Computed values

At the rev-vdW-DF2 level, the neutral point defect V_S (site 1 of 3) in Bi₂Sb₂S₃Te₃ (Cm, no. 8) (30 atoms/cell) shows a calculated E_LUMO − E_HOMO of 0.060 eV.

At the DFT-PBEsol level, a 2D slab of NbWS₄ (Pmma, no. 51) (1-layer) shows a vacuum work function of 5.94 eV.

At the vdW-DF2 level, the neutral point defect Nᵢ in IrCu₂ (P-3m1, no. 164) (in-plane biaxial strain of -1.5%, (0001) orientation (pseudocubic {111}), 27-atom simulation cell) shows a density of states within about 0.4 eV of the Fermi energy of 0.598 states/eV per atom.

At the CHGNet 0.3.0 (machine-learned potential) level, the (010) surface of GeSi2N4 (P21/m) (7.4 Å film) shows a surface energy of 1.90 J m⁻².

According to DFT-PBEsol, ordered W₀.₅Mo₀.₅(010) surface (Imma, no. 74) (d_slab = 4.4 Å) has a density of states within about 0.2 eV of the Fermi energy of 1.064 states/eV per atom.

At the DFT-PBEsol level, the point defect Mg_Ti (site 1 of 2) in HfTiSi₃Ge (Cm, no. 8) (substituted fraction x = 1/4) shows an energy of substitution of 2.55 eV.

According to DFT-HSE06, CeO₂ (I4/mmm, no. 139) ((001) biaxial strain, ε∥ = +1.6%) has a calculated largest gap near EF of 3.274 eV and a calculated E_LUMO − E_HOMO of 3.274 eV. In the lab, unstrained CeO2 (Fm-3m) shows a band gap of 3.2 eV (approximate value).

At the DFT-PBE level, the neutral point defect V_P (site 1 of 3) in ordered In₀.₆Al₀.₄P (Imm2, no. 44) (30 atoms/cell) (remark: doubtful: the moment doesn't fit the electron count, so bands are partly filled on this k-mesh) shows a total spin moment ms of the cell of 0.889 μ_B and a maximum site-projected spin moment of 0.218 μ_B.

According to DFT (LDA), the point defect Pt_Co in B20 CoSi (P2₁3, no. 198) (substituted fraction x = 1/16) (remark: doubtful: it includes the strain energy of another functional's geometry) has an energy of substitution of 0.84 eV.

At the PET-MAD-S 1.6 (machine-learned potential) level, Co₂NiSi₆(100) surface (Immm, no. 71) (d_slab = 7.5 Å) shows a surface energy of 1.75 J m⁻².

According to DFT-r2SCAN, a 2D slab of ZrTiN₂Cl₂ (P2/m, no. 10) (2 layers thick) has an ionisation energy of 6.91 eV.

At the DFT-PBE level, In₂GaAlO₆ (Cm, no. 8) shows a ρ of 6.008 g/cm^3, a mean nearest-neighbour (NN) spacing of 1.966 Å, an a-axis lattice constant of 11.35 Å, a b of 3.145 Å, a lattice parameter c of 6.761 Å and a cell angle beta (conventional cell) of 104.7 °.

According to SevenNet-0 (machine-learned potential), RbAlO2 (Pna21) has a V/N of 16.2 Å^3/atom. When RbAlO2 (Fd-3m) is measured, the volume is 15.47 Å³/atom (diffraction).

According to DFT-PBE, the (100) surface of KIn4 (I4/mmm) (9.9 Å film) has a surface energy of 0.39 J m⁻².

At the DFT (LDA) level, TiO₂(10-11) surface (P3₁21, no. 152) (d_slab = 3.9 Å) shows an electron affinity χ of 5.15 eV. As measured, TiO2 (phase not stated) has an electron affinity of 3.9 eV.

According to DFT (LDA), a 2D slab of Y₂C₂IBr (Cm, no. 8) (2 layers thick) has a density of states within about 0.2 eV of the Fermi energy of 0.280 states/eV per atom.

At the DFT-PBEsol level, PdNiSi₂(100) surface (Pmn2₁, no. 31) (d_slab = 8.5 Å) shows a mean nearest-neighbour (NN) spacing of 2.295 Å, a slab thickness between the outermost nuclei of 6.694 Å and a shortest interatomic distance of 2.211 Å.

At the DFT-PBEsol level, ordered Sn₀.₅Si₀.₅O₂(010) surface (Cmmm, no. 65) (d_slab = 9.7 Å) shows a surface energy of 1.34 J m⁻².

According to HSE06@PBE, CdZnSeTe(11-20) surface (P3m1, no. 156) (d_slab = 4.4 Å) has a calculated lowest direct band-gap energy E_dir of 3.109 eV.

At the DFT-PBEsol level, CoNiB(010) surface (Ima2, no. 46) (d_slab = 7.4 Å) shows a net magnetization of 0.23 μB per atom.

According to DFT-PBE, TiNbO₄ (I-4m2, no. 119) has a net magnetization of 0.10 μB per atom.

According to rev-vdW-DF2, a 2D slab of GeO (P4/nmm, no. 129) (2 layers thick) has an ionisation energy of 5.19 eV.

At the DFT-r2SCAN level, a neutral Si-on-Sn antisite in Si2GeSn (P-4m2) (32-atom cell, from the pure elements) (remark: doubtful: it includes the strain energy of another functional's geometry) shows an E_form of -0.37 eV.

According to RPBE+D3(BJ), a 2D slab of Sb₂Se₃ (Pnma, no. 62) (1-layer) has a calculated band gap Eg of 0.85 eV. Experiment gives bulk Sb2Se3 (Pnma) a band gap of 1.15 eV.